First-principles data

In the lab, unstrained TlBiS2 (R-3m) shows a volume of 26.59 Å³/atom (295 K, diffraction). When TlBiS2 (thallium bismuth sulfide) (R-3m, no. 166) (-0.75% biaxial strain in the (0001) plane) is calculated with PET-OMat-S (machine-learned potential), the volume is 27.5 Å³/atom.

When AgCuCl2 (R-3m, no. 166) is calculated with GFN1-xTB (tight binding), the calculated band gap is 0.80 eV.